| Compound | Symmetry | System | Functional | Remark | Result | lab value |
|---|---|---|---|---|---|---|
| Hf2S (dihafnium sulfide) | P6_3/mmc | under biaxial strain of -1.5% in the (0001) plane | HSE06 | doubtful | DOS within ~0.2 eV of EF 0.387 states/eV per atom | - |
| AlRbGeBr6 | P312 | - | r2SCAN | without LO-TO splitting | highest phonon wavenumber at q = 0 (without LO–TO splitting) 290 1/cm | - |
| AuZnSr2Ba2 | P-4m2 | - | HSE06 | - | calculated band gap 0.00 eV | - |
| Al3IrLa | I4mm | - | N12 | - | enthalpy of formation -0.72 eV atom⁻¹ | - |
| cubic barium silicide | - | under biaxial strain of +2% in the (111) plane | PBEsol | - | atomic volume 25.4 Å^3/atom | unstrained BaSi2 (P-3m1): volume = 25.20 Å³/atom (diffraction) |
| ordered YHg0.75Zn0.25 | P4/mmm | at 8 GPa | r2SCAN | - | lowest zone-center optical phonon frequency (negative if imaginary) 49.06 1/cm | - |
| Nb2PtAu | P4/mmm | on the lattice of Nb2PtNi | rSCAN | doubtful | DOS within ~0.2 eV of EF 0.545 states/eV per atom; average Fermi velocity 5.325 10⁵ m/s | - |
| InAl2Co4Mn | Pmmm | - | LDA | - | DOS within ~0.2 eV of EF 0.572 states/eV per atom; spin polarization ratio near the Fermi energy 46.27 %; largest on-site spin moment 3.006 μ_B | - |
| Sn5Si7 | Cm | at 1.5 GPa | r2SCAN | without LO-TO splitting | highest phonon wavenumber at q = 0 (without LO–TO splitting) 489 1/cm | - |
| SiSSe | Cmmm | at 2 GPa | rVV10 | - | calculated smallest direct gap 1.871 eV | - |
| TlZnRhI6 | P312 | on the lattice of TlCdRhI6 | HSE06 | - | average distance from each atom to its closest neighbor 2.815 Å; mean distance d_avg of the 6 nearest atoms from the Zn site 2.888 Å | - |
| NiAs-type niobium(II) sulfide | P6_3/mmc | - | LDA | - | DOS within ~0.2 eV of EF 0.647 states/eV per atom; average Fermi velocity 5.218 10⁵ m/s | - |
| MgZn3Te2SSe | Amm2 | - | r2SCAN | - | mean separation ⟨d⟩ between tellurium and its 4 closest neighbors 2.648 Å | - |
| CoSn-type InNi | - | - | PBEsol | - | lowest zone-center optical phonon frequency (negative if imaginary) 73.11 1/cm; ρph(300 K) in the ab plane 23.51 μΩ-cm; e-ph resistivity at 300 K (I ∥ c) 3.434 μΩ-cm; electron-phonon coupling constant λ 0.177; electronic MFP λe (T = 300 K) 16.93 nm | - |
| L12 TiAl3 | Pm-3m | - | PBEsol | - | atomic volume 15.4 Å^3/atom | - |
| Pd7Ti | I4/mmm | - | r2SCAN | without LO-TO splitting | highest phonon wavenumber at q = 0 (without LO–TO splitting) 223 1/cm | - |
| beta-selenious anhydride | - | (001) in-plane biaxial strain of +1.6%, no out-of-plane cell relaxation | G0W0+BSE | - | binding energy of the first direct exciton 1.020 eV; energy of the lowest optically active exciton 4.764 eV; RI at 589 nm (incl. excitons) 2.088 | unstrained SeO2 (P42/mbc): refractive index = 1.76 (at 589 nm) |
| ZnCdTl2F6 | P4/mmm | - | r²SCAN+SOC | - | atomic volume 15.6 Å^3/atom | - |
| NiAs-type baria | - | under biaxial strain of +1% in the (10-10) plane | AM05 | - | calculated smallest direct gap 2.474 eV | unstrained BaO (NaCl type, Fm-3m): smallest direct gap = 3.98 eV (single crystal, 2 K, direct gap at X point) |
| Ga3BP3Sb | Amm2 | - | AK13 | - | hole conductivity effective mass (directional harmonic mean) 0.247 m₀ | - |
| GaIn4AsSb4 | R3m | at 4.5 GPa | r2SCAN | - | lowest zone-center optical phonon frequency (negative if imaginary) 24.30 1/cm | - |
| Al3P2N | P-4m2 | - | vdW-DF-cx | - | atomic volume 16.8 Å^3/atom | - |
| SnNi2Sb | P-6m2 | - | r2SCAN | - | DOS within ~0.4 eV of EF 0.449 states/eV per atom | - |
| Ca3Y2LuRh6 | Cmmm | - | PET-OMAD-S (machine-learned potential) | - | atomic volume 19.1 Å^3/atom | - |